DFT results

* HfTe2 (P63mc), sheet, 1 layer: vdW-DF-C09 vacuum work function 4.8 eV
* ordered In₀.₂Ga₀.₄Al₀.₄As(0 1 0) slab (Cm, no. 8), 4.1 Å thick: hybrid DFT (HSE06) calculated electronic band gap 2.4 eV
* ordered Ga₀.₄Al₀.₆P₀.₈As₀.₂ (R3m, no. 160): DFT (PBE) volume per atom 21 Å3/atom
* InBiPCl (R3m), sheet, 1 layer: r2SCAN+D3(BJ) (remark: doubtful) vacuum work function 5.1 eV
* GeSi₂C₃ (P3m1, no. 156): DFT (PBE) lattice parameter along the a axis 3.149 angstrom, length of lattice vector c 7.971 angstrom
* rutile GeO2 (P42/mnm), (100) surface, 4.4 Å film: DFT-LDA conduction band minimum below the vacuum level 6.3 eV
* GaCo, (110) thin film, ≈12 Å thick, Ga → Al substitution at the outermost Ga sites: DFT (PBE) near-Fermi-level density of states (DOS, window half-width ≈ 0.2 eV) 0.602 states/eV per atom
* YPtSb (F-43m), V substituting for Y, 25% V: DFT (PBE) calculated energy gap between occupied and unoccupied states 0.000 eV
* SnGe₄Si₇ (P1, no. 1), neutral silicon self-interstitial (Siᵢ), supercell size: 24 atoms, reference: pure elements: DFT (PBE) energy of formation 3.2 eV
* Cu3Au-type Pt₃Zn, neutral zinc-on-platinum antisite (Zn_{Pt}), in the platinum-rich limit, using a cell of 32 atoms: DFT (PBEsol) energy of formation 0.8 eV
* W2MoSi6 (Fmmm), (110) surface, 3.9 Å film: DFT (PBEsol) ⟨dNN⟩ 2.384 angstrom, vertical distance between the film's topmost and bottommost nuclei 3.827 angstrom, minimum nearest-neighbour distance 2.324 angstrom
* BNbO4 (I41/amd): DFT-LDA volume per atom 9 Å3/atom; vs measured: volume = 8.81 Å³/atom (diffraction)